Simulation summary

compound; space group; system; theory; remark; result; experimental value
AlBN2; Pmn21, no. 31; -; r2SCAN; -; "lattice parameter a 2.830 angstrom; cell parameter along the b axis 5.017 angstrom; c 4.518 angstrom; mass density 3.407 g/cm³; mean nearest-neighbor separation 1.636 angstrom; distance from nitrogen to the closest atom in its first coordination shell 1.546 angstrom"; -
Sn3Si7; I-4m2, no. 119; 1.5 GPa; PET-OMAD-S (machine-learned potential); -; V/N 23 Å3/atom; -
NaGaSi; P4/nmm; -; WC; doubtful; density of states N(E) averaged over approximately EF ± 0.2 eV 0.134 states/eV per atom; -
Sn2Pb5Si; P3m1; -; PET-OMat-S (machine-learned potential); -; V/N 38 Å3/atom; -
Cs3NbO2S2; Imm2, no. 44; -; PBEsol+U; doubtful; CBM effective mass 1.21 m0; -
Pb3HgTe4; Pm, no. 6; -; SevenNet-l3i5 (machine-learned potential); "doubtful: it relaxed to a cell whose proportions differ from the given one's by over 8%; without LO-TO splitting"; ω_max(Γ) 140 cm-1; -
InSnS3; P-31m, no. 162; -; rVV10; without LO-TO splitting; ω_max(Γ) 316 cm-1; -
Ba2Bi; I4/mmm, no. 139; -; PET-MAD-S 1.6 (machine-learned potential); -; formation energy -1.0 eV atom⁻¹; -
Nb4ZnGaC2; P-6m2, no. 187; -; SevenNet-0 (machine-learned potential); without LO-TO splitting; ω_max(Γ) 607 cm-1; -
BaSnS3; C2/m, no. 12; -; PBEsol; -; bulk elastic modulus 42 GPa; -
Sr4MnPdO6; C2/m, no. 12; -; LDA; doubtful: it includes the strain energy of another functional's geometry; formation energy -2.6 eV atom⁻¹; -
cesium dibromoiodate(I); R-3m, no. 166; -; PET-OMAD-S+D3(BJ) (machine-learned potential); -; "elastic stiffness constant C44 5.71 GPa; polycrystalline Poisson's ratio ν (Hill average) 0.286; longitudinal wave speed cL in a polycrystal 2.231 km s⁻¹; isotropic aggregate VS 1.221 km s⁻¹; Debye characteristic temperature from elastic data 123.8 K"; -
LaZnAl; Imm2; -; vdW-DF3-opt1; doubtful: it includes the strain energy of another functional's geometry; formation energy -0.4 eV atom⁻¹; -
LaMnPb; P4/nmm, no. 129; -; PBEsol+DMFT; not the ground state; "largest long-lived d-shell local moment in the paramagnetic state 3.658 Bohr magnetons; max. instantaneous d moment 3.772 Bohr magnetons"; -
silver monoiodide; P-3m1, no. 164; -; r2SCAN+rVV10; -; V/N 32 Å3/atom; AgI (P6mm): volume 34.45 Å³/atom (diffraction)
ZrRuSi; Pnma; -; PBEsol+DMFT; -; "largest long-lived d-shell local moment in the paramagnetic state 0.065 Bohr magnetons; max. instantaneous d moment 1.464 Bohr magnetons; mass enhancement m*/m 1.059"; -
Ir3PtSn8; Pm-3m, no. 221; -; HSE06; -; frequency of the lowest Γ-point optical mode (negative values denote imaginary frequencies) 83.99 cm-1; -
Cd6Se3Te2S; P31m, no. 157; -; HISS; -; bulk elastic modulus 51 GPa; -
Ag2PS4; I-42m, no. 121; -; mBEEF; doubtful: it includes the strain energy of another functional's geometry; formation energy -0.2 eV atom⁻¹; -
MoCdInF6; P312, no. 149; -; r2SCAN; -; formation energy -2.3 eV atom⁻¹; -
B4AsP3; P-43m, no. 215; -; PBEsol; -; formation energy -0.3 eV atom⁻¹; -
Ba2ZnSeO6; Fm-3m; -; PBEsol; -; bulk elastic modulus 131 GPa; -
MgCd2S3; P3m1, no. 156; -; HSE06; -; V/N 25 Å3/atom; -
NbIrGe; P-6m2, no. 187; -; HSE06; -; Debye characteristic temperature from elastic data 389.5 K; -